- MoYO4 [C2/c, No. 15]: DFT-HSE06 largest local spin magnetic moment μ_spin 0.554 μB
- wolframite-type nickel(II) molybdate, +2.4% [100] uniaxial strain, lateral dimensions fixed: DFT-HSE06 (remark: not the ground state) largest local spin magnetic moment μ_spin 1.758 μB, strain-induced change in total energy 4.452 meV atom⁻¹, uniaxial stress (tension positive) 5.549 GPa; vs experimental value: unstrained NiMoO4 (C2/m): ordered moment = 1.62 μB (for Ni, 1.5 K, neutron powder diffraction)
- inverse spinel triiron tetraoxide, under 15 GPa pressure: DFT-HSE06 (remark: doubtful: the run may have ended in a false, metastable or unconverged electronic or spin state) largest local spin magnetic moment μ_spin 3.991 μB; vs experimental value: Fe3O4 (Fd-3m) at ambient pressure: ordered moment = 3.7 μB (powder, for Fe, 298 K, B (octahedral) site, room temperature uncertain)
- FrOsF6 [R-3m], +2% biaxial strain in the (10-10) plane: DFT-HSE06 largest local spin magnetic moment μ_spin 1.728 μB, strain-induced change in total energy 0.984 meV atom⁻¹, average in-plane stress (tensile positive) 0.365 GPa
- Li2ReBr2Cl4 [P-1]: DFT-HSE06 (remark: not the ground state) largest local spin magnetic moment μ_spin 2.148 μB
- NiInF6 [R-3, No. 148], +3% axial strain in the [0001] direction: DFT-r2SCAN largest local spin magnetic moment μ_spin 2.247 μB, strain-induced change in total energy 2.305 meV atom⁻¹, uniaxial stress (tension positive) 2.024 GPa
- TiFeNaS4 [Cm, No. 8], under 2.5 GPa pressure: HISS largest local spin magnetic moment μ_spin 1.220 μB
- SnMnLi2Se4 [I-4, No. 82], biaxially strained by +3% in the (001) plane: PBEsol+U+SOC largest local spin magnetic moment μ_spin 4.571 μB, largest absolute orbital contribution to an atom's magnetic moment 0.006 μB
- stannite-type InMn2CuSe4 [I-42m, No. 121], biaxially strained by -2.25% in the (001) plane: LDA+U+SOC largest local spin magnetic moment μ_spin 4.493 μB, largest absolute orbital contribution to an atom's magnetic moment 0.007 μB
- Li3CeBi2 [P-3m1]: TASK largest local spin magnetic moment μ_spin 0.950 μB
- Sn3VS5Se3 [Pm, No. 6]: HISS largest local spin magnetic moment μ_spin 1.293 μB
- NdCsS2 [P6_3/mmc, No. 194], (0001) in-plane biaxial strain of +3%, no out-of-plane cell relaxation: PBEsol+SOC largest local spin magnetic moment μ_spin 2.882 μB, largest absolute orbital contribution to an atom's magnetic moment 2.010 μB
- manganese gallium sulfide [I-4, No. 82], biaxially strained by +1.5% in the (001) plane: r2SCAN+rVV10 largest local spin magnetic moment μ_spin 4.354 μB, strain-induced change in total energy 1.470 meV atom⁻¹, average in-plane stress (tensile positive) 0.724 GPa
- SnCoAg2S4 [I-42m, No. 121], biaxially strained by +1.6% in the (100) plane: r2SCAN+rVV10 largest local spin magnetic moment μ_spin 2.440 μB
- Mn3BeSe4 [Cm, No. 8]: TASK largest local spin magnetic moment μ_spin 4.335 μB
- ferric niobate [F222, No. 22]: SOGGA11-X largest local spin magnetic moment μ_spin 4.261 μB
- MnPbSeTe [Pmn21]: DFT-HSE06 (remark: not the ground state) largest local spin magnetic moment μ_spin 4.513 μB
- Ba2LaRuO6 [R-3], +0.75% biaxial strain in the (0001) plane: DFT (LDA) (remark: not the ground state) largest local spin magnetic moment μ_spin 1.841 μB; vs experimental value: unstrained Ba2LaRuO6 (P-1): ordered moment = 1.96 μB (powder, for Ru, neutron diffraction)
- Cd2MnS3 [P63mc]: SOGGA (remark: not the ground state) largest local spin magnetic moment μ_spin 4.285 μB
- wolframite nickel tungsten oxide, biaxially strained by +3% in the (100) plane: r2SCAN+rVV10 (remark: not the ground state) largest local spin magnetic moment μ_spin 1.702 μB; vs experimental value: unstrained NiWO4 (P2/c): ordered moment = 2.25 μB (single crystal, for Ni, single-crystal neutron diffraction)
- InMn2AgTe4 [I-42m, No. 121]: DFT (LDA) largest local spin magnetic moment μ_spin 3.991 μB
- Lu2CrAuC [P4/mmm], at 4 GPa: DFT-HSE06 (remark: doubtful: differences from other cells or methods may come from unequal k-meshes, smearings or other settings) largest local spin magnetic moment μ_spin 2.643 μB
- cobalt metaborate [C2/c, No. 15]: DFT-PBEsol (remark: not the ground state) largest local spin magnetic moment μ_spin 2.563 μB
- CuBrCl [P2_1/m, No. 11]: rVV10 (remark: doubtful) largest local spin magnetic moment μ_spin 0.193 μB